First-principles data

* wolframite-type MgWO4 (P2/c): DFT (LDA) computed band gap 3.38 eV; vs observed: band gap 4.06 eV (wolframite, monoclinic)
* triclinic Fe₂B₂O₅ (P1̄), geometry optimized at the r²SCAN+U level: DFT-HSE06 computed band gap 3.50 eV; vs observed: band gap 3.6 eV (absorption edge from diffuse reflectance)
* rhombohedral SnP₂S₆ (R3): DFT-r2SCAN computed band gap 1.56 eV; vs observed: band gap 2.3 eV (layered rhombohedral R3, single crystal, UV-Vis-NIR transmission)
* NiTa2O6 (P42/mnm): HSE06, corrected for spin-orbit coupling computed band gap 4.44 eV
* tetragonal PbO (P4/nmm): PBE+D3 computed band gap 1.27 eV; vs observed: band gap 1.94 eV (300 K, optical absorption)
* monoclinic Bi₂MoO₆ (P2₁/c): HSEsol computed band gap 3.72 eV; vs observed: Bi2MoO6 (orthorhombic gamma phase (Aurivillius), Pca21): band gap 2.73 eV (powder, UV-Vis diffuse reflectance)
* Fe2Mo3O8 (P63mc), on the r2SCAN+U structure: r2SCAN0 computed band gap 2.86 eV; vs observed: optical gap 1.0 eV (taken as a direct gap, at room temperature, from a Tauc plot of absorption, on a single crystal)
* orthorhombic Ba₂YInSe₅ (Cmc2₁), lattice parameters and atomic positions from r2SCAN+rVV10: G0W0@HSE06 computed band gap 2.69 eV; vs observed: band gap 2.31 eV (powder, diffuse reflectance)
* B1 PbTe: optB88-vdW computed band gap 0.84 eV; vs observed: band gap 0.29 eV (bulk)
* monoclinic CsBi₄Te₆ (C2/m), lattice parameters and atomic positions from r2SCAN+rVV10: PBE0 computed band gap 1.24 eV; vs observed: band gap 0.1 eV (powder, 295 K, infrared diffuse reflectance)
* tetragonal Tl₆SI₄ (P4/mnc), lattice parameters and atomic positions from r2SCAN+rVV10: an optimally tuned hybrid with spin-orbit coupling computed band gap 2.19 eV; vs observed: band gap 2.1 eV
* rock salt EuO: B3LYP computed band gap 0.69 eV; vs observed: optical gap 1.12 eV (fcc, 4f7 to 5d t2g gap)